DFT results

* rhombohedral Rh$_{2}$NiAl$_{4}$ (space group R-3m), (11-20) surface plane, d$_{slab}$ = 10.3 Å: r2SCAN+rVV10 E$_{surf}$ 2.1 J/m2
* Mg2RuSn (space group P63/mmc): PBEsol+DMFT largest persistent d-electron local moment in the paramagnet 0.107 μB, max. instantaneous d moment 1.351 μB, quasiparticle mass enhancement 1.111
* orthorhombic AgCu$_{6}$ (space group Immm), (010) surface plane, d$_{slab}$ = 7.0 Å: DFT (r2SCAN) (remark: doubtful) near-Fermi-level density of states (DOS, window half-width ≈ 0.2 eV) 0.292 states/eV per atom
* VRu4Ge3 (space group I4/mmm), (100) surface, 8.4 Å film: hybrid DFT (HSE06) (remark: doubtful) spin polarisation in the vicinity of the Fermi level 1.20 %
* monoclinic IrRh$_{5}$Co$_{8}$ (space group C2): MACE-MPA-0 (machine-learned potential) atomic volume 13 A^3/atom
* tetragonal Sc$_{4}$Ir$_{3}$Ni (space group I4/mmm), iron at the iridium position (site 1 of 2), 1 out of 12: DFT (r2SCAN) near-Fermi-level density of states (DOS, window half-width ≈ 0.4 eV) 0.404 states/eV per atom
* Bi2STeI2 (space group Pm), sheet, 3 layers: HISS+SOC calculated minimum direct energy gap 0.473 eV
* vacancy-ordered double perovskite K$_{2}$TiCl$_{6}$ (space group Fm-3m), (111) surface plane, d$_{slab}$ = 11.2 Å: DFT (PBEsol) electron affinity 4.6 eV
* tetragonal Mg$_{4}$Zr$_{5}$ (space group I4/mmm), (100) surface plane, d$_{slab}$ = 18.8 Å: DFT (PBEsol) work function 3.4 eV
* Zr4InGeN2 (space group P-6m2), (11-20) surface, 8.1 Å film: HISS work function 3.2 eV
* MgBi2O6 (space group P42/mnm), As substituting for Bi, 12.5% As: DFT (r2SCAN) lattice parameter a 4.799 angstrom, c 9.614 angstrom, average distance from the dopant site to its 6 nearest neighbors 1.884 angstrom, change in cell volume per atom -3.258 %
* orthorhombic BaCu$_{2}$HfSe$_{4}$ (space group I222), (001) surface plane, d$_{slab}$ = 12.7 Å: HISS calculated electronic band gap 3.0 eV
* CrVO4-type AlPO$_{4}$, neutral phosphorus monovacancy, vs. pure elements, 48 atoms/cell: DFT (r2SCAN) formation enthalpy 15.2 eV
* NbPdSi (space group P-62m), (10-10) surface, 3.7 Å film: HSE12s near-Fermi-level density of states (DOS, window half-width ≈ 0.2 eV) 0.460 states/eV per atom
* tetragonal TaNi$_{4}$Al$_{5}$ (space group P4/mmm): DFT (r2SCAN) atomic volume 13 A^3/atom
* monoclinic ordered Cd$_{0.625}$Hg$_{0.375}$Te (space group Cm), copper at the mercury position (site 1 of 3), 1 out of 6: hybrid DFT (HSE06) calculated largest gap near E$_{F}$ 0.756 eV, calculated HOMO-LUMO gap 0.000 eV
* orthorhombic Pd$_{8}$Zn$_{2}$As (space group Immm), (001) surface plane, d$_{slab}$ = 19.7 Å: DFT (PBEsol) E$_{surf}$ 1.5 J/m2
* orthorhombic V$_{2}$O$_{5}$ (space group Pmmn), manganese at the vanadium position, 25% Mn doping: GAM calculated largest gap near E$_{F}$ 0.624 eV, calculated HOMO-LUMO gap 0.000 eV [experiment: undoped V2O5 (Pmmn): band gap = 2.2 eV]
* La2Co3RuGe4 (space group P-4m2), neutral Ge vacancy (next to 2 Co and 2 Ru), 30-atom cell: DFT (r2SCAN) (remark: doubtful) total spin moment per cell 4.929 μB
* monoclinic PdSeO$_{3}$ (space group C2/m): optB88-vdW calculated electronic band gap 0.7 eV [experiment: PdSeO3 (P21/m): optical gap = 2.71 eV (nanostructure, 2 layers, UV-vis absorption)]
* trigonal Fe$_{5}$Co$_{7}$ (space group P3m1), ruthenium at the iron position (site 5 of 5), 6.67% Ru doping: DFT (PBEsol) (remark: doubtful) lattice parameter a 2.455 angstrom, c 24.00 angstrom, average distance from the dopant site to its 12 nearest neighbors 2.463 angstrom, change in cell volume per atom 1.548 %
* tetragonal Zn$_{5}$SSe$_{2}$Te$_{2}$ (space group I-4m2), (100) surface plane, d$_{slab}$ = 4.1 Å: DFT (r2SCAN) ionization potential (IP) 5.4 eV
* CaCuO2 (space group P4/mmm), Fe substituting for Ca, 1 in 8: DFT (PBEsol) energy of substitution 4.9 eV
* rhombohedral InTeS$_{2}$ (space group R-3m), (11-20) surface plane, d$_{slab}$ = 13.2 Å: hybrid DFT (HSE06) calculated electronic band gap 0.0 eV